Formula & Symmetry & System & Method & Result & experiment \\
\hline
caesium copper trichloride & C2221 & +1% biaxial strain in the (001) plane, other dimensions held & HSE & computed smallest direct gap 0.833 eV & CsCuCl3 (hexagonal, P6122): optical gap 2.2 eV (film, 298 K, direct, UV-Vis Tauc plot) \\
Ca3GeP & Pm-3m & - & GGA-PBE & computed band gap 0.00 eV & - \\
ε-InAu3 & - & +0.8% uniaxial strain along [100] & PET-MAD-S 1.6 (machine-learned potential) & volume 18.7 Å³ per atom & unstrained InAu3 (Pmmn): volume 17.98 Å³/atom (diffraction) \\
CsPbCl3 & Pnma & - & GGA-PBEsol & density 4.577 g/cm³; mean distance to the nearest neighbour 2.940 Å; lattice constant a 9.192 Å; lattice constant b 4.402 Å; lattice constant c 16.01 Å; shortest distance from Pb to another atom 2.703 Å & density 4.24 g/cm³ (orthorhombic, 298 K), a = 7.899, b = 11.246, c = 7.896 Å (orthorhombic perovskite (GdFeO3-type), 300 K, Pnma setting, powder XRD, on the paper's own axes) \\